Calculated properties

Pb2CdI6 (P-31m) by r²SCAN+rVV10 (on a learned potential's structures, which DFT didn't relax again where its forces were small, with any size correction from that potential's own relaxations) → diffusion barrier of iodine vacancies along the easiest route 0.46 eV
Au2Bi (Fd-3m) by r²SCAN+rVV10 → computed band gap 0.00 eV; vs experiment: band gap = 0 eV (a metal, no gap)
C15 CaNi2 (Fd-3m) by r²SCAN (remark: the magnetic order is undecided) → maximum local magnetic moment 0.25 Bohr magnetons, spontaneous magnetization 0.10 T, spin polarization ratio at the Fermi energy (absolute value) 16 %, energy change from FM to the most stable non-FM ordering 3 meV per magnetic atom
SrGa2As2 (P2/m) by r²SCAN+rVV10 → compression modulus 59 GPa